compound & space group & case & method & remark & result & expt. \\
\hline
triclinic AgSO$_4$ & P-1, No. 2 & biaxially strained by +1.5% in the (010) plane & WC & - & DOS near E$_F$ (about ±0.4 eV) 0.329 states/eV per atom; total energy per atom referenced to zero strain 0.713 meV/atom; avg. in-plane stress (+ = tension) 0.608 GPa & - \\
trigonal Ti$_3$C$_2$ & P-3m1, No. 164 & - & DFT (PBEsol) & - & ρλ figure of merit for c-axis transport 29.06 10⁻¹⁶ Ω m² & - \\
tetragonal MgHgSn$_2$P$_4$ & I-4, No. 82 & - & PET-MAD-S 1.6 (machine-learned potential) & - & enthalpy of formation -0.21 eV per atom & - \\
rhombohedral ordered LuTe$_{0.5}$S$_{0.5}$ & R-3m, No. 166 & - & DFT (PBEsol) & - & compression modulus 87 GPa & - \\
orthorhombic BaCaMgTe$_3$ & Cmcm, No. 63 & biaxially strained by -3% in the (100) plane & vdW-DF3-opt2 & - & total energy per atom referenced to zero strain 9.849 meV/atom; avg. in-plane stress (+ = tension) -1.588 GPa & - \\
tetragonal CaRh$_2$GeP & I4mm, No. 107 & - & PET-OMAD-S (machine-learned potential) & - & compression modulus 120 GPa & - \\
tetragonal ordered PtTa$_{0.75}$Nb$_{0.25}$ & I4/mmm, No. 139 & - & r2SCAN+D3(BJ) & - & volume 15.9 Å^3/atom & - \\
orthorhombic TaWMo$_2$P$_4$ & Fmm2, No. 42 & - & MS0 & - & calculated energy gap 0.00 eV & - \\
SiI4 & I-42m & - & HSE06+BSE & - & lowest direct exciton binding energy 1.545 eV; E$_{opt}$ (first bright exciton) 3.013 eV & - \\
cubic Na$_3$SeO$_4$H & P-43m, No. 215 & - & r2SCAN meta-GGA & - & density 2.764 g/cm³; mean distance to the closest neighbouring atom 2.002 Å; a-axis length 5.039 Å; avg. NN distance at the Na site (6 neighbors) 2.447 Å & - \\
orthorhombic ordered Cd$_{0.5}$Mg$_{0.5}$S & Pmn2$_1$, No. 31 & [001] axis strained uniaxially by -2.4% & r2SCANh & - & calculated direct band gap 3.155 eV & - \\
Cs2LiAgThO4 & Cm & - & r2SCAN meta-GGA & doubtful & hole effective mass m$_h$* harmonically averaged over directions 2.437 m0 & - \\
CaGe3S4 & Pm & +1.2% biaxial strain in the (010) plane & HSE06 hybrid DFT & - & calculated energy gap 1.14 eV & - \\
cubic Rh$_2$GaGe & Fm-3m, No. 225 & - & HSE06 hybrid DFT & - & enthalpy of formation -0.65 eV per atom & - \\
orthorhombic TaSbV$_2$O$_{10}$ & Amm2, No. 38 & - & PET-OMat-S (machine-learned potential) & - & lowest zone-center optical phonon frequency (negative if imaginary) 30.48 1/cm & - \\
orthorhombic CsLi$_2$Sb & Pmmn, No. 59 & - & DFT-LDA & doubtful & hole effective mass m$_h$* harmonically averaged over directions 0.338 m0 & - \\
orthorhombic GeTe & Cmcm, No. 63 & - & rVV10 & - & volume 32.1 Å^3/atom & GeTe (Fm-3m): volume = 27.16 Å³/atom (diffraction) \\
3R-NbS$_2$ & R3m, No. 160 & - & r2SCAN+D3(BJ) & - & DOS near E$_F$ (about ±0.4 eV) 0.702 states/eV per atom; ω$_{max}$(Γ) of the simulation cell 392.7 1/cm & - \\
RbBeCl3 & Cmc21 & +2.4% uniaxial strain along [001] & PET-OMat-S (machine-learned potential) & - & volume 29.6 Å^3/atom & - \\
tetragonal Ga$_2$S$_2$Se & I4$_1$md, No. 109 & - & r2SCAN meta-GGA & - & volume 25.0 Å^3/atom & - \\
BaVBiO6 & P312 & - & DFT (PBEsol) & without LO-TO splitting & maximum zone-center phonon frequency (no LO-TO splitting) 655 1/cm & - \\
hexagonal YNbN$_2$ & P6$_3$/mmc, No. 194 & biaxially strained by +1.5% in the (0001) plane & DFT (PBEsol) & - & volume 12.2 Å^3/atom & - \\
cubic TaPt$_3$ & Pm-3m, No. 221 & - & HSE12 & without LO-TO splitting & maximum zone-center phonon frequency (no LO-TO splitting) 165 1/cm & - \\
BaSrScAsO6 & F-43m & - & r2SCAN meta-GGA & - & static k value 24.0 & - \\